First-principles data

GGA-PBEsol predicts that Nb4N2SnS [P-6m2] has a minimum optical phonon frequency ω$_{min}$ at the Γ point (imaginary modes negative) of 77.86 cm^-1.

r²SCAN gives RhPtGe [F$\bar{4}$3m, No. 216] a volume per atom of 15.9 Å3/atom.

PET-OMAD-S (machine-learned potential) predicts that YInCu$_2$O$_4$ [P2/m, No. 10] has a ΔE$_{mix}$ vs. R$\bar{3}$m YCuO$_2$ and R$\bar{3}$m InCuO$_2$ of 27.89 meV per atom.

GGA-PBEsol gives La$_3$SeS$_2$ [P$\bar{3}$m1, No. 164] (cell parameters taken from Y$_3$SeS$_2$) a resistivity ρ at 300 K of 11.7 μΩ·cm.

PET-OMat-S (machine-learned potential) predicts that Ni$_5$Sn [Cmmm, No. 65] has a maximum zone-centre phonon frequency ω$_{max}$ of the modelled cell of 277.0 cm^-1.

r²SCAN gives Ba$_2$LaNbO$_6$ [I4/m, No. 87] (uniaxial [100] strain of -0.8%) a volume per atom of 16.1 Å3/atom. Measurements on unstrained Ba2LaNbO6 (C2/m) find a volume of 16.10 Å³/atom (diffraction).

HISS gives delafossite copper indium oxide (shear strain of +3.6% between the [11$\bar{2}$0] and [1$\bar{1}$00] directions) a minimum optical phonon frequency ω$_{min}$ at the Γ point (imaginary modes negative) of 127.9 cm^-1.

PET-OMat-S (machine-learned potential) gives Zn$_2$PdNi [P4/mmm, No. 123] an isotropic shear modulus μ (Hill approximation) of 55.22 GPa, an aggregate Young's modulus Y (VRH) of 146.7 GPa, a C11 of 204.9 GPa, a C12 of 93.99 GPa, a C13 of 127.9 GPa and a C33 of 170.8 GPa.

r²SCAN gives K$_4$Se$_3$S [P3m1, No. 156] an average electronic part of the relative permittivity of 3.528 and a long-wavelength index of refraction (isotropic average) of 1.878.

HSE predicts that MgZrCo4 [F-43m] has a N(E) within ~0.2 eV of E$_F$ of 0.339 states/eV per atom, a spin polarisation of the electronic states near the Fermi level of 6.84 % and a highest spin magnetic moment among all atomic sites of 1.963 μ_B.

PET-OMat-S (machine-learned potential) gives WRh$_4$ [I4/m, No. 87] (remark: without LO-TO splitting) an ω$_{max}$(Γ) of 206 cm^-1.

r²SCAN+D4 predicts that BeNa$_2$SiSe$_4$ [I$\bar{4}$, No. 82] has an average electronic part of the relative permittivity of 4.798, a long-wavelength index of refraction (isotropic average) of 2.190 and a birefringence (n$_e$ − n$_o$) of -0.012.